DFT results

DFT-HSE06 predicts that tetragonal HfSrO3 (+1% (001) biaxial strain) has a theoretical smallest direct gap of 5.726 eV. Experimentally, HfSrO3 (Pnma) has a band gap of 6.1 eV (film, spectroscopic ellipsometry). DFT-r2SCAN gives Ba2AgAuO4 (C2/m) (+2.25% shear strain between [100] and [001]) a theoretical smallest direct gap of 1.269 eV. HSEsol gives Sc5C3N (#186) (shear strain of +1.5% between the [0001] and [1-100] directions) a theoretical smallest direct gap of 0.575 eV. HSEsol gives SnSrLa2O6 (#148) a theoretical smallest direct gap of 5.743 eV. DFT-HSE06 predicts that LaGeN2F (#63) (uniaxial [100] strain of -0.8%) has a theoretical smallest direct gap of 2.625 eV, an energy relative to the unstrained cell of 0.393 meV/atom and a uniaxial stress, positive in tension of -0.991 GPa. DFT-HSE06 gives Pb2HgZnS4 (P3m1) a theoretical smallest direct gap of 1.620 eV. DFT (LDA) predicts that SiSSe (#12) (at 3 GPa) has a theoretical smallest direct gap of 2.321 eV. PBEsol+D3 gives ordered GaP0.75Sb0.25 (#215) a theoretical smallest direct gap of 0.415 eV. DFT-HSE06 predicts that ordered In0.5Al0.5BN2 (#6) (lattice parameters set to GaAlB2N4 values) has a theoretical smallest direct gap of 4.083 eV. DFT-HSE06 gives In2ScYN4 (#99) a theoretical smallest direct gap of 1.741 eV. PBEsol+D3 gives ZnAgAsO4 (#82) (+1.5% biaxial (001) strain at constant perpendicular cell length) a theoretical smallest direct gap of 1.547 eV. HISS predicts that Ga3Sc4N7 (#160) (lattice parameters set to Sc4In3N7 values) has a theoretical smallest direct gap of 2.865 eV. DFT-HSE06 gives ordered AgScSe0.5S0.5Te (#1) (lattice parameters set to Ag2In2SeSTe2 values) a theoretical smallest direct gap of 2.551 eV. TASK gives ordered SrS0.5Se0.5 (#123) (-0.75% (110) biaxial strain) a theoretical smallest direct gap of 3.856 eV. PBE0-1/3+SOC predicts that GaIn2PSb2 (#156) has a theoretical smallest direct gap of 0.923 eV. DFT (LDA) gives BaSrCdAs2 (Cmc21) (-1% biaxial strain in the (001) plane) a theoretical smallest direct gap of 0.446 eV.